Crystal, Symmetry, Method, Volume [Å³ per atom], experimental value
Hf4CN3, Pm-3m, MS2, 11.6, -
bismuth sulfide BiS2, "C2/m, No. 12", GGA-PBE, 25.5, -
β-GaS, -, PBE+D3(BJ), 21.8, volume = 21.57 Å³/atom (diffraction)
Te, "C2, No. 5", LDA, 32.1, Te (P3221): volume = 33.77 Å³/atom (diffraction)